DFT results

PET-OMAD-S (machine-learned potential) run on cubic ordered Ga0.25Al0.75N (#215), +2% biaxial strain parallel to (001), zero out-of-plane strain finished: strain-induced change in total energy = 10.99 meV atom⁻¹, direction-averaged in-plane stress σ_ip (positive for tension) = 7.876 GPa
LDA run on tetragonal KMgSb (#129), -3% biaxial strain parallel to (001), zero out-of-plane strain finished: strain-induced change in total energy = 12.89 meV atom⁻¹, direction-averaged in-plane stress σ_ip (positive for tension) = -2.472 GPa
GGA-PBE run on antiperovskite tetracobalt nitride, in the Mn4N lattice finished: mean density of states in a window of roughly ±0.2 eV centred on E_F = 1.298 states/eV per atom, spin polarization around the Fermi energy = -81.76 %, maximum local spin moment = 1.884 μB; vs experiment: Co4N (Pm-3m): ordered moment 1.43 μB (film, for Co, 300 K, XMCD)
PBE+D3(BJ) run on monoclinic ordered MoS0.25Se1.75 (#8), -0.8% axial strain in the [010] direction finished: hole effective mass (harmonic mean over directions) = 0.923 mₑ, strain-induced change in total energy = 0.766 meV atom⁻¹, uniaxial stress σ (positive in tension) = -1.486 GPa
GGA-PBEsol run on Ru2Ni2CuAl5 (P2/m), -1.2% uniaxial strain along [001] finished: longest center-to-vertex distance in the Al coordination polyhedron = 3.059 Å
GGA-PBEsol run on orthorhombic Nb2CN (#47), P4/mmm-ordered finished: density = 8.184 g/cm3, mean nearest-neighbour distance = 2.205 Å
r²SCAN run on monoclinic PtNi3SiGe3 (#6), in the CoNi3SiGe3 lattice finished: mean density of states in a window of roughly ±0.2 eV centred on E_F = 0.294 states/eV per atom
GGA-PBEsol run on tetragonal NbRh (#123) finished: Debye temperature (elastic) = 389.0 K